Simulation summary

We ran GGA-PBEsol on AlSiCN (P3m1) and found that its elastic constant C33 is 429.1 GPa, its elastic constant C44 is 114.1 GPa, its Poisson's ratio (Hill average) is 0.223, its Vickers hardness (empirical estimate) is 21.55 GPa, its longitudinal speed of sound in a polycrystal is 11.13 km/s and its transverse speed of sound in a polycrystal is 6.649 km/s.

Measurements on unstrained InBr (Cmcm) find a band gap of 2.13 eV (single crystal, 2 K, wavelength-modulated absorption). When InBr (Cmcm) (on the lattice of InI) is calculated with HSE, the calculated band gap is 2.4 eV.

We ran r²SCAN on In2GaAlAs4 (Cm) and found that its lowest optical phonon at the zone centre (negative if imaginary) is 51.44 cm⁻¹.

In the lab, AlN (F-43m) shows a highest zone-centre phonon of 646 cm⁻¹ (film, infrared spectroscopic ellipsometry). When aluminum nitride (F-43m) (shear strain of +2.4% between the [001] and [110] directions) is calculated with BEEF-vdW (remark: without LO-TO splitting), the highest zone-center phonon is 649 cm⁻¹.